* rhombohedral Fe3VTa2 in #166: r2SCAN meta-GGA (remark: doubtful; without LO-TO splitting) top zone-centre optical mode 392 cm-1
* Cu2ZnSiTe4 in Aem2: DFT (PBEsol) atomic volume 26.0 Å³ per atom
* tetragonal VLuNO in #123: TPSS (remark: doubtful: it includes the strain energy of another functional's geometry) E_form -1.93 eV/atom
* Y2FeNiGe4 in Amm2: HSE06 hybrid DFT lowest q = 0 optical phonon frequency ν_opt (minus sign if imaginary) 42.14 cm-1
* rhombohedral Sn4SiGe3 in #160, +1.5% uniaxial strain along [0001]: r2SCAN meta-GGA calculated band-gap energy 0.00 eV
* monoclinic Cd4Te2SSe in #8: PET-MAD-S 1.6 (machine-learned potential) E_form -0.66 eV/atom
* monoclinic Na2SiS3 in #12: r2SCAN meta-GGA atomic volume 22.4 Å³ per atom
* tetragonal In2Ta3Zr3 in #107: SOGGA E_form -0.13 eV/atom
* Lu3O4At in P4/mmm: SCAN E_form -3.37 eV/atom
* triclinic C6H16CoN10O8 in #2, +1.2% biaxial strain in the (001) plane: PBEsol+DMFT maximum PM-phase persistent d-shell moment 2.884 μB, highest instantaneous on-site magnetic moment of the d electrons 2.904 μB
* Pb2Ge5SeTe6 in R3m: DFT (PBEsol) E_form -0.18 eV/atom
* hexagonal CaAs in #189, +1% uniaxial strain along [0001], other dimensions held: mBEEF calculated band-gap energy 0.25 eV
* Ga2TeSe4 in I4/m, +2% uniaxial strain along [001], other dimensions held: PET-MAD-S 1.6 (machine-learned potential) total energy per atom referenced to zero strain 2.616 meV atom⁻¹, σ (uniaxial, tension positive) 1.554 GPa
* layered lithium niobite, -1.2% uniaxial strain along [11-20]: DFT (PBEsol) atomic volume 9.3 Å³ per atom; vs lab value: unstrained LiNbO2 (P63/mmc): volume 9.66 Å³/atom (diffraction)
* beta-tridymite silicon dioxide in #194, +0.75% shear strain between [11-20] and [0001]: non-SCC DFTB (tight binding) total energy per atom referenced to zero strain 0.135 meV atom⁻¹, shear stress component 0.357 GPa
* zinc-blende SiSn, -0.75% biaxial strain in the (111) plane: rMS-RPBEl atomic volume 27.3 Å³ per atom